HSE gives Zr4HfCrN6 [C2/m, no. 12] a cell volume per atom of 12.8 Å³ per atom.
Measurements on unstrained ZnAl2O4 (Fd-3m) find a volume of 9.44 Å³/atom (diffraction). HSE predicts that ZnAl2O4 spinel [Fd-3m, no. 227] ((111) plane strained biaxially by +3.6%) has a cell volume per atom of 10.0 Å³ per atom.
HSE predicts that NaCrTe2 [R-3m, no. 166] (remark: doubtful: the gap is so narrow that the bands may be inverted) has an electron effective mass of 0.28 m0.
r²SCAN+rVV10 predicts that Mg2Hg2S3Te [Pmmm] has a density of electronic states g(E) within roughly 0.2 eV on either side of the Fermi level of 0.151 states/eV per atom.